Fe5CoRh2 (space group P4/mmm) | MACE-MPA-0 (machine-learned potential) | transverse sound velocity vt of the polycrystalline aggregate 3.116 km/s | Debye temperature from elastic wave velocities 444.3 K
Ni (space group Fm-3m), +1.5% uniaxial strain along [111] | MEAM (force field) | cell volume per atom 11.0 A^3/atom; vs experiment: unstrained Ni (Fm-3m): volume 10.94 Å³/atom (293 K, diffraction)
1T-NbS2 (space group P-3m1), at 0.5 GPa | rev-vdW-DF2 | density of states within about 0.2 eV of the Fermi energy 0.587 states/eV per atom | mean Fermi speed 4.519 10⁵ m/s
delafossite CuO2Y (space group R-3m, #166), (10-10) in-plane biaxial strain of -1.2% | DFT (r2SCAN) | energy difference ΔE with respect to the unstrained lattice 3.948 meV per atom | average in-plane normal stress (+ tensile, − compressive) -3.282 GPa
Co5Ni3Ru2 (space group Amm2, #38) | DFT-PBEsol | cell volume per atom 11.0 A^3/atom
Zr2TaMoGe2 (space group Pmc21) | DFT-PBEsol | cell volume per atom 17.6 A^3/atom
CoAgCu3 (space group R3m), -1% biaxial strain in the (0001) plane | BEEF-vdW | net magnetization 0.33 μ_B/atom
In2NiPd9 (space group P4/mmm, #123) | PET-OMat-S (machine-learned potential) | elastic tensor component C44 66.13 GPa | ν_VRH 0.378 | vL (polycrystal) 4.269 km/s | transverse sound velocity vt of the polycrystalline aggregate 1.890 km/s | Debye temperature from elastic wave velocities 253.5 K
C28H10F8Se4 (space group P2_1/c, #14) | rVV10 (remark: doubtful) | hole effective mass (harmonic mean over directions) 1.662 m0
FeMnSi2 (space group Fm-3m, #225) | DFT (r2SCAN) | ΔHf -0.17 eV atom⁻¹
Ge4S3SnTe2 (space group I4mm, #107) | DFT (r2SCAN) | cell volume per atom 24.6 A^3/atom
Au5MnSb (space group P4/mmm, #123) | DFT (LDA) | K0 135 GPa
Sc4Ni (space group I4/m) | DFT (r2SCAN) | ΔHf -0.17 eV atom⁻¹
Co2EuSb2 (space group I4/mmm, #139) | PBEsol+SOC | density of states within about 0.2 eV of the Fermi energy 1.333 states/eV per atom | largest atomic spin magnetic moment 6.482 Bohr magnetons | largest single-atom μ_orb (magnitude) 0.368 Bohr magnetons
Al2CoFe (space group P4/mmm, #123), P4/mmm site ordering, fraction of unlike pairs = 67% | DFT-PBEsol | cell volume per atom 11.4 A^3/atom
CoMnY (space group Pmma, #51) | hybrid DFT (HSE06) (remark: without LO-TO splitting) | highest phonon wavenumber at q = 0 (without LO–TO splitting) 412 cm^-1
pyrite-type nickelous fluoride, UUDD spin arrangement | GW (G0W0@r²SCAN) | calculated minimum direct band gap 6.540 eV; vs experiment: NiF2 (P42/mnm): band gap 9.0 eV
Pd2AuMg (space group P42/mmc) | DFT (r2SCAN) | density 11.31 g/cm3 | mean distance to the closest neighbouring atom 2.719 Å | lattice parameter a 6.478 Å | lattice parameter c 6.075 Å | average nearest-neighbor distance at the 14-coordinate Mg site 2.913 Å
C7H9NO2S (space group P1, #1), at a pressure of 2 GPa | r²SCAN+D3(BJ) (remark: doubtful: the cell isn't fully relaxed) | hole effective mass (harmonic mean over directions) 2.525 m0
Nb4Co3Ni3Cu2 (space group Pm), +0.8% biaxial strain in the (001) plane | DFT-PBEsol | cell volume per atom 12.7 A^3/atom
BrF2K (space group R-3m, #166) | hybrid DFT (HSE06) | cell volume per atom 24.5 A^3/atom
PdSi2V2 (space group P4/mbm, #127), (001) in-plane biaxial strain of -2.25% | MGGAC | density of states within about 0.2 eV of the Fermi energy 0.834 states/eV per atom
YTaN2O (space group P4mm) | hybrid DFT (HSE06) | calculated electronic band gap 2.40 eV; vs experiment: YTaN2O (alloy, Pnma): band gap 2.1 eV (diffuse reflectance)
Sr3Ge2O7 (space group I4/mmm) | DFT (r2SCAN) | hole effective mass (harmonic mean over directions) 1.446 m0
MgSc5Mn3Ni3 (space group Imm2) | DFT (r2SCAN) | calculated electronic band gap 0.00 eV
CaPb2Te3 (space group Immm, #71), +1% [010] uniaxial strain | DFT (r2SCAN) | cell volume per atom 34.6 A^3/atom
O6RuTaTi (space group P4_2nm, #102) | DFT (r2SCAN) | largest atomic spin magnetic moment 0.823 Bohr magnetons
AlB4N2P3 (space group R3m, #160) | rev-vdW-DF2 | cell volume per atom 10.6 A^3/atom
NaMnAsO4 (space group I-4) | DFT-PBEsol | net magnetization 0.71 μ_B/atom
Cd2SSe3Zn2 (space group P3m1, #156) | DFT (r2SCAN) | elastic tensor component C13 40.00 GPa | elastic tensor component C33 113.1 GPa | elastic tensor component C44 16.41 GPa | ν_VRH 0.345 | vL (polycrystal) 4.078 km/s | transverse sound velocity vt of the polycrystalline aggregate 1.984 km/s
LuNi2Ge2 (space group I4/mmm), on the lattice of UNi2Ge2 | PBEsol+DMFT | maximum dynamically screened moment of a d shell in the paramagnetic state 0.072 Bohr magnetons | instantaneous d-shell moment (maximum over sites) 0.983 Bohr magnetons | QP mass enhancement 1.201
AlGeLiO6Si (space group P2, #3), (010) in-plane biaxial strain of +1% | DFT-PBEsol | me* 0.52 m0